First-principles data

MgGa in C2/m; vdW-DF-cx; cell volume per atom: 20 Å^3/atom [experiment: MgGa (I41/a): volume = 19.16 Å³/atom (diffraction)]
Sc4AuAg2Al in R-3m; PBEsol; cell volume per atom: 19 Å^3/atom
MgPtNiIn in F-43m, +1% uniaxial strain along [111]; PET-OMAD-S (machine-learned potential); cell volume per atom: 16 Å^3/atom
C20H8Br2Mn2O8S2 in P-1; rVV10; cell volume per atom: 13 Å^3/atom
Ni7AuSn8 in P-3m1; SevenNet-0 (machine-learned potential); cell volume per atom: 18 Å^3/atom
Ga5Al2P4Sb3 in R3m; MACE-MPA-0 (machine-learned potential); cell volume per atom: 25 Å^3/atom
Hf2Si6C7Ge in R3m; r2SCAN; cell volume per atom: 13 Å^3/atom
CaSn2Zn3O6 in P4mm; rev-vdW-DF2; cell volume per atom: 16 Å^3/atom
Mn3Fe9Co2Ni in Cm; PBEsol (remark: doubtful); cell volume per atom: 10 Å^3/atom
LiMgSeH in R-3m; PBEsol; cell volume per atom: 18 Å^3/atom
AlB2-type MoB2, +3% biaxial strain in the (11-20) plane; optB88-vdW; cell volume per atom: 9 Å^3/atom [experiment: unstrained MoB2 (P6/mmm): volume = 8.27 Å³/atom (diffraction)]
ZrCo6Pb4Si2 in P-6m2; PET-OMat-S (machine-learned potential); cell volume per atom: 16 Å^3/atom